We ran GFN1-xTB (tight binding) on ordered Sn₀.₅Si₃.₅C in No. 8 and found that its density of states within about 0.2 eV of the Fermi level is 0.062 states/eV per atom.
When Pd7Al in I4/mmm (-0.8% biaxial strain in the (001) plane) is calculated with DFT-PBEsol, the density of states within about 0.2 eV of the Fermi level is 1.107 states/eV per atom and the mean in-plane stress, positive in tension is -1.492 GPa.
We ran DFT-PBEsol on BaCaHg₂Bi₄ in No. 74 and found that its density is 9.975 g/cm³, its mean distance to the nearest neighbour is 3.200 Å, its lattice constant a is 6.875 Å, its lattice constant b is 6.885 Å, its lattice constant c is 19.90 Å and its mean distance from the Hg site to its 12 nearest neighbours is 3.334 Å.
When TiMnAg6 in P4/mmm (on the lattice of TiMnPd6) is calculated with DFT-PBEsol, the density of states within about 0.2 eV of the Fermi level is 0.868 states/eV per atom, the spin polarisation near the Fermi level is -20.47 % and the largest spin moment on one atom is 3.878 μB.
When Ca₂MgCo₂ in No. 71 is calculated with DFT-PBEsol, the volume is 19.9 Å³/atom.
We ran HSE06+D3 on SiH₄ (silicon tetrahydride) in No. 15 (external pressure of 6 GPa) and found that its onset of strong absorption (10 per μm) is 7.164 eV, its reflectance at 589 nm is 8.725 %, its refractive index at 589 nm is 1.838, its extinction coefficient at 589 nm is 0.000, its refractive index at 193 nm is 2.351 and its extinction coefficient at 193 nm is 0.003.
We ran MS0 on Sc₈C₂N₂Se₃S in No. 12 (-4.5% equibiaxial strain in (001), other strain components zero) and found that its density of states within about 0.4 eV of the Fermi level is 0.234 states/eV per atom.
When CaMg2Ag4 in I4/mmm (on the lattice of BaMg2Ag4) is calculated with DFT-PBEsol (remark: doubtful), the density of states within about 0.2 eV of the Fermi level is 0.354 states/eV per atom.
In the lab, C3H6O (P21/c) at ambient pressure shows a volume of 8.25 Å³/atom (295 K, diffraction). When C₃H₆O in No. 14 (external pressure of 6 GPa) is calculated with r2SCAN+D3(BJ), the volume is 6.3 Å³/atom.
When LaNi₂S₄ in No. 88 (spin-paired calculation) is calculated with optB88-vdW, the calculated band gap is 0.00 eV.
When ordered Hf₀.₅Ti₀.₅O₂ in No. 113 (+1% equibiaxial strain in (001), other strain components zero) is calculated with DFT (LDA), the hole mass (harmonic mean over directions) is 2.649 m_e.
We ran DFT-PBEsol on Ag₂AuSn in No. 156 and found that its calculated band gap is 0.00 eV.